AlB2-type magnesium diboride in #191 by PBE => volume 9.6 Å³ per atom [expt.: volume = 9.68 Å³/atom (diffraction)]
tetragonal dilithium tetraborate in #110 by B3LYP => elastic constant C33 44.2 GPa, elastic constant C44 58.2 GPa, elastic constant C66 56.9 GPa [expt.: C33 = 54.7 GPa (single crystal, 298 K, plate resonance), C44 = 55 GPa (single crystal), C66 = 46.4 GPa (tetragonal)]
orthorhombic LaNi in #63 by LDA => energy of formation -0.29 eV per atom [expt.: formation enthalpy = -49.6 kJ/mol (CrB type)]
orthoferrite SmFeO₃ in #62 by PBE => lattice constant a 5.697 Å, lattice constant b 7.727 Å, lattice constant c 5.388 Å [expt.: a = 5.599 Å (301 K, synchrotron powder XRD, on the paper's own axes)]
hexagonal LaOs₂ in #194 by PBE => net moment 0.00 μB per atom
KVO3 in Pbcm by PBEsol (remark: of the electrons alone, at long wavelengths) => refractive index 1.83, birefringence 0.150 [expt.: refractive index = 1.842 (at 589 nm, middle principal value), size of the birefringence = 0.142]
cubic Sc2O3 in Ia-3 by vdW-DF2 => volume 12.6 Å³ per atom [expt.: volume = 11.96 Å³/atom (diffraction)]
rock salt strontia by PET-OMATPES (a learned potential that was trained on r2SCAN), at its own relaxed structure and not DFT's => volume 17.2 Å³ per atom [expt.: volume = 17.19 Å³/atom (298 K, diffraction)]
orthorhombic SiP in Cmc21 by r2SCAN-L => lattice constant a 3.518 Å, lattice constant b 20.531 Å, lattice constant c 14.353 Å [expt.: a = 3.526, b = 20.563, c = 13.666 Å (single crystal, 293 K, single-crystal X-ray diffraction, on the paper's own axes)]
rhombohedral CsYTe₃O₈ in #148 by r2SCAN0 => calculated least direct gap 5.80 eV
rhombohedral LuFe₂O₄ in #166 by r2SCAN+rVV10 => energy of formation -2.40 eV per atom
hcp scandium by optB86b-vdW => isotropic shear modulus 33.6 GPa, isotropic Young's modulus 84.3 GPa, isotropic Poisson's ratio 0.254, elastic constant C11 105 GPa, elastic constant C12 39.1 GPa, elastic constant C13 29.8 GPa [expt.: shear modulus = 29.1 GPa (hexagonal), Young's modulus = 75.2 GPa (α, hcp, 300 K), Poisson's ratio = 0.279 (hcp, α, 298 K), C11 = 99.3 GPa (α, hcp, 300 K), C12 = 45.7 GPa (α, close-packed hexagonal, single crystal, 300 K), C13 = 29.5 GPa (single crystal, 300 K)]